Simulation summary

Al6NiTi (No. 12), at a pressure of 2.5 GPa
functional: DFT (r2SCAN)
unit-cell edge length a: 8.970 Å
b-axis length: 3.884 Å
unit-cell parameter c: 7.206 Å
density ρ: 3.851 g cm⁻³
mean nearest-neighbour (NN) spacing: 2.603 Å
shortest center-to-vertex distance in the Ti coordination polyhedron: 2.706 Å

C10H10F6ClN2P (No. 12)
functional: HSE06+D3
unit-cell edge length a: 12.87 Å
b-axis length: 6.657 Å
unit-cell parameter c: 8.376 Å
density ρ: 1.606 g cm⁻³
mean nearest-neighbour (NN) spacing: 1.251 Å
interaxial angle β in the conventional cell: 102.7 degrees

Ni4ZrMg (No. 216)
functional: DFT (r2SCAN)
unit-cell edge length a: 6.803 Å
density ρ: 7.390 g cm⁻³
mean nearest-neighbour (NN) spacing: 2.533 Å

C7H5IO2 (No. 4)
functional: HSE06+D3
unit-cell edge length a: 4.202 Å
b-axis length: 5.930 Å
unit-cell parameter c: 14.55 Å
density ρ: 2.276 g cm⁻³
mean nearest-neighbour (NN) spacing: 1.197 Å
interaxial angle β in the conventional cell: 93.34 degrees

NbTaSc2O8 (No. 30), at a pressure of 8 GPa
functional: DFT (r2SCAN)
unit-cell edge length a: 4.977 Å
b-axis length: 4.472 Å
unit-cell parameter c: 12.06 Å
density ρ: 6.084 g cm⁻³
mean nearest-neighbour (NN) spacing: 1.952 Å
shortest center-to-vertex distance in the O coordination polyhedron: 1.883 Å

NiCrF6 (No. 148)
functional: hybrid DFT (HSE06)
unit-cell edge length a: 5.072 Å
unit-cell parameter c: 13.21 Å
density ρ: 3.804 g cm⁻³
mean nearest-neighbour (NN) spacing: 1.840 Å
shortest center-to-vertex distance in the F coordination polyhedron: 1.817 Å
distance from fluorine to the furthest atom in its first coordination sphere: 2.005 Å

AlInIr2Ti2Mg2 (No. 115)
functional: hybrid DFT (HSE06)
unit-cell edge length a: 4.433 Å
unit-cell parameter c: 6.358 Å
density ρ: 8.911 g cm⁻³
mean nearest-neighbour (NN) spacing: 2.700 Å
shortest center-to-vertex distance in the Ti coordination polyhedron: 2.671 Å
distance from titanium to the furthest atom in its first coordination sphere: 3.179 Å

Pd2Co (No. 12), spin polarization neglected
functional: DFT (r2SCAN)
unit-cell edge length a: 10.08 Å
b-axis length: 2.718 Å
unit-cell parameter c: 6.201 Å
density ρ: 11.19 g cm⁻³
mean nearest-neighbour (NN) spacing: 2.472 Å

Cd4Hg2S3Se3 (No. 156)
functional: hybrid DFT (HSE06)
unit-cell edge length a: 4.266 Å
unit-cell parameter c: 20.89 Å
density ρ: 5.974 g cm⁻³
mean nearest-neighbour (NN) spacing: 2.588 Å
shortest center-to-vertex distance in the S coordination polyhedron: 2.551 Å
distance from sulfur to the furthest atom in its first coordination sphere: 2.591 Å

Y2Ni3AlGe4 (P-4m2)
functional: DFT (r2SCAN)
unit-cell edge length a: 3.995 Å
unit-cell parameter c: 10.22 Å
density ρ: 6.833 g cm⁻³
mean nearest-neighbour (NN) spacing: 2.513 Å

Ti7W5 (Cmmm)
functional: DFT (r2SCAN)
unit-cell edge length a: 6.436 Å
b-axis length: 19.14 Å
unit-cell parameter c: 3.201 Å
density ρ: 10.57 g cm⁻³
mean nearest-neighbour (NN) spacing: 2.720 Å
shortest center-to-vertex distance in the Ti coordination polyhedron: 2.680 Å

Cr2Ba3O8 (No. 166), (10-10) plane strained biaxially by +0.75%
functional: DFT (r2SCAN)
unit-cell edge length a: 5.723 Å
unit-cell parameter c: 21.54 Å
density ρ: 5.213 g cm⁻³
mean nearest-neighbour (NN) spacing: 1.923 Å
shortest center-to-vertex distance in the Ba coordination polyhedron: 2.638 Å
distance from barium to the furthest atom in its first coordination sphere: 2.945 Å
measured: unstrained Cr2Ba3O8 (hexagonal, R-3m): density = 5.25 g/cm³ (298 K); unstrained Cr2Ba3O8 (R-3m): a = 5.745, c = 21.388 Å (296 K, diffraction)

SnInCa (No. 194), at a pressure of 1.5 GPa
functional: DFT (r2SCAN)
unit-cell edge length a: 5.127 Å
unit-cell parameter c: 6.873 Å
density ρ: 5.809 g cm⁻³
mean nearest-neighbour (NN) spacing: 3.114 Å
shortest center-to-vertex distance in the Sn coordination polyhedron: 2.960 Å
distance from tin to the furthest atom in its first coordination sphere: 3.436 Å

Al2NiCuCo4 (No. 65)
functional: DFT-PBEsol
unit-cell edge length a: 5.028 Å
b-axis length: 7.033 Å
unit-cell parameter c: 5.015 Å
density ρ: 7.715 g cm⁻³
mean nearest-neighbour (NN) spacing: 2.482 Å

Cs2K2HgSb2 (R-3m)
functional: DFT-PBEsol
unit-cell edge length a: 6.105 Å
unit-cell parameter c: 31.59 Å
density ρ: 3.850 g cm⁻³
mean nearest-neighbour (NN) spacing: 3.276 Å

YP5 (No. 11)
functional: hybrid DFT (HSE06)
unit-cell edge length a: 4.944 Å
b-axis length: 9.372 Å
unit-cell parameter c: 5.335 Å
density ρ: 3.349 g cm⁻³
mean nearest-neighbour (NN) spacing: 2.289 Å
interaxial angle β in the conventional cell: 102.0 degrees

Mn2TiS6 (No. 12), at a pressure of 2 GPa
functional: rev-vdW-DF2
unit-cell edge length a: 14.07 Å
b-axis length: 3.281 Å
unit-cell parameter c: 7.013 Å
density ρ: 3.757 g cm⁻³
mean nearest-neighbour (NN) spacing: 2.319 Å
shortest center-to-vertex distance in the Ti coordination polyhedron: 2.397 Å

Zn3Pt2Ce (No. 191), (0001) plane strained biaxially by -2%
functional: DFT-PBEsol
unit-cell edge length a: 5.158 Å
unit-cell parameter c: 4.363 Å
density ρ: 12.00 g cm⁻³
mean nearest-neighbour (NN) spacing: 2.666 Å
shortest center-to-vertex distance in the Zn coordination polyhedron: 2.579 Å
distance from zinc to the furthest atom in its first coordination sphere: 2.641 Å

Fe2Na2OSe2 (No. 139), parallel spins
functional: DFT-PBEsol
unit-cell edge length a: 4.010 Å
unit-cell parameter c: 14.68 Å
density ρ: 4.667 g cm⁻³
mean nearest-neighbour (NN) spacing: 2.350 Å
measured: Fe2Na2OSe2 (I4/mmm): a = 4.107, c = 14.641 Å (300 K, powder X-ray diffraction)

wolframite-type MgMoO4 (P2/c)
functional: DFT (r2SCAN)
unit-cell edge length a: 4.683 Å
b-axis length: 5.693 Å
unit-cell parameter c: 4.888 Å
density ρ: 4.696 g cm⁻³
mean nearest-neighbour (NN) spacing: 1.858 Å
interaxial angle β in the conventional cell: 90.03 degrees

C10Br8N2 (No. 14), at a pressure of 3 GPa
functional: r²SCAN+D3(BJ)
unit-cell edge length a: 5.738 Å
b-axis length: 10.19 Å
unit-cell parameter c: 12.05 Å
density ρ: 3.710 g cm⁻³
mean nearest-neighbour (NN) spacing: 1.575 Å
shortest center-to-vertex distance in the N coordination polyhedron: 1.174 Å

SrFeCr2O8 (P-3m1), -1% uniaxial strain along [11-20]
functional: DFT (r2SCAN)
unit-cell edge length a: 5.413 Å
unit-cell parameter c: 6.770 Å
density ρ: 3.658 g cm⁻³
mean nearest-neighbour (NN) spacing: 1.755 Å
shortest center-to-vertex distance in the O coordination polyhedron: 1.622 Å
distance from oxygen to the furthest atom in its first coordination sphere: 1.664 Å

51R-SiC, uniaxially strained by +1.2% along [0001]
functional: DFT (r2SCAN)
unit-cell edge length a: 3.075 Å
unit-cell parameter c: 129.9 Å
density ρ: 3.192 g cm⁻³
mean nearest-neighbour (NN) spacing: 1.887 Å
shortest center-to-vertex distance in the Si coordination polyhedron: 1.886 Å
distance from silicon to the furthest atom in its first coordination sphere: 1.911 Å
measured: unstrained SiC (51R, R3m): a = 3.08, c = 129 Å, density = 3.218 g/cm³ (300 K)

Zn8SeTe7 (No. 25)
functional: DFT (r2SCAN)
unit-cell edge length a: 4.287 Å
b-axis length: 8.577 Å
unit-cell parameter c: 12.09 Å
density ρ: 5.586 g cm⁻³
mean nearest-neighbour (NN) spacing: 2.598 Å
shortest center-to-vertex distance in the Zn coordination polyhedron: 2.492 Å

Cr2TaNbC4 (P2/m)
functional: DFT (r2SCAN)
unit-cell edge length a: 5.168 Å
b-axis length: 3.117 Å
unit-cell parameter c: 5.398 Å
density ρ: 8.674 g cm⁻³
mean nearest-neighbour (NN) spacing: 2.151 Å
interaxial angle β in the conventional cell: 110.4 degrees

SnZrHf2S8 (No. 1)
functional: r²SCAN+D3(BJ)
unit-cell edge length a: 6.957 Å
b-axis length: 7.280 Å
unit-cell parameter c: 11.29 Å
density ρ: 5.031 g cm⁻³
mean nearest-neighbour (NN) spacing: 2.534 Å
shortest center-to-vertex distance in the Zr coordination polyhedron: 2.542 Å

Pd12Pt3Fe (No. 123), at a pressure of 5 GPa
functional: DFT-PBEsol
unit-cell edge length a: 3.839 Å
unit-cell parameter c: 15.38 Å
density ρ: 14.06 g cm⁻³
mean nearest-neighbour (NN) spacing: 2.694 Å
shortest center-to-vertex distance in the Pd coordination polyhedron: 2.659 Å
distance from palladium to the furthest atom in its first coordination sphere: 2.760 Å

Ga4NAs2P (R3m), at 7.5 GPa
functional: DFT (r2SCAN)
unit-cell edge length a: 3.690 Å
unit-cell parameter c: 36.35 Å
density ρ: 5.506 g cm⁻³
mean nearest-neighbour (NN) spacing: 2.197 Å
shortest center-to-vertex distance in the As coordination polyhedron: 2.320 Å
distance from arsenic to the furthest atom in its first coordination sphere: 2.382 Å

Al2PtNiCo3Ti3 (No. 8), uniaxially strained by -1.2% along [010]
functional: DFT (r2SCAN)
unit-cell edge length a: 12.81 Å
b-axis length: 4.144 Å
unit-cell parameter c: 5.212 Å
density ρ: 7.869 g cm⁻³
mean nearest-neighbour (NN) spacing: 2.519 Å
shortest center-to-vertex distance in the Pt coordination polyhedron: 2.592 Å

NiAs-type NbS, at a pressure of 7.5 GPa
functional: DFT (r2SCAN)
unit-cell edge length a: 3.249 Å
unit-cell parameter c: 6.579 Å
density ρ: 6.901 g cm⁻³
mean nearest-neighbour (NN) spacing: 2.495 Å
shortest center-to-vertex distance in the Nb coordination polyhedron: 2.495 Å
distance from niobium to the furthest atom in its first coordination sphere: 2.495 Å
measured: NbS (NiAs type, P63/mmc) at ambient pressure: a = 3.32, c = 6.46 Å

AgAu (No. 141), I41/amd symmetry prior to optimization
functional: DFT (r2SCAN)
unit-cell edge length a: 4.139 Å
unit-cell parameter c: 8.129 Å
density ρ: 14.54 g cm⁻³
mean nearest-neighbour (NN) spacing: 2.900 Å
closest interatomic contact involving gold: 2.900 Å

Si2H2Cl4 (No. 14), at a pressure of 1 GPa
functional: HSE06+D3
unit-cell edge length a: 6.994 Å
b-axis length: 6.364 Å
unit-cell parameter c: 8.253 Å
density ρ: 1.879 g cm⁻³
mean nearest-neighbour (NN) spacing: 1.755 Å
shortest center-to-vertex distance in the Si coordination polyhedron: 1.470 Å